First-principles data

DFT-HSE06 gives In<sub>4</sub>Al<sub>2</sub>AsPSb<sub>4</sub> in C2 (P = 3 GPa) a calculated electronic band gap of 0.90 eV. vdW-DF3-opt2 predicts that Rb<sub>3</sub>ClBr<sub>2</sub> in P-3m1 (keeping the Cs<sub>3</sub>ClBr<sub>2</sub> lattice) has a calculated electronic band gap of 3.82 eV. PBE0 gives ordered Sn<sub>0.5</sub>Ge<sub>0.5</sub>S<sub>0.25</sub>Se<sub>0.75</sub> in Pm a calculated electronic band gap of 1.59 eV. PBEsol+DMFT predicts that L12 MnNi<sub>3</sub> in Pm-3m (-1% uniaxial deformation along [001]) has a calculated electronic band gap of 0.00 eV. Experimentally, unstrained MnNi3 (ordered fcc, Pm-3m) has a band gap of 0 eV (metallic, no gap). sX-LDA gives rhombohedral boron nitride (P = 1.5 GPa) a calculated electronic band gap of 4.93 eV. Experimentally, BN (3-layer polytype, R3m) at ambient pressure has an optical gap of 5.95 eV (8 K, micro-photoluminescence). DFT-HSE06 predicts that CaHOBr in P6<sub>3</sub>mc has a calculated electronic band gap of 5.68 eV. OFR2 predicts that KGaH in R-3m has a calculated electronic band gap of 0.00 eV. DFT-HSE06 gives Li2SiSSe2 in Cmc21 (on the lattice of Li2GeSSe2) a calculated electronic band gap of 3.35 eV. DD-PBE0 predicts that AuAlS<sub>2</sub> in P2/c has a calculated electronic band gap of 1.30 eV. DFT-HSE06 predicts that ordered Si<sub>0.5</sub>Ge<sub>0.375</sub>Sn<sub>0.125</sub> in Cm (ε<sub>biax</sub> = -1% in the (001) plane) (remark: doubtful) has a calculated electronic band gap of 0.32 eV. sX-LDA predicts that RbLi2As in R-3m has a calculated electronic band gap of 0.66 eV. SOGGA predicts that Mg3ZrAg4 in P4/mmm has a calculated electronic band gap of 0.00 eV. DFT-PBEsol gives PtNi2Ga in P4/mmm a calculated electronic band gap of 0.00 eV. HISS predicts that CoAsO<sub>4</sub> in C2/m (ε<sub>biax</sub> = +2.4% in the (100) plane) has a calculated electronic band gap of 5.14 eV. DFT-r2SCAN predicts that TiCr<sub>5</sub> in C2/m (ε<sub>biax</sub> = -0.8% in the (010) plane) has a calculated electronic band gap of 0.00 eV. DFT (LDA) predicts that MnCu<sub>2</sub>Al Heusler alloy has a calculated electronic band gap of 0.00 eV. In experiments on it, the band gap is 0 eV (Heusler, metallic, no gap).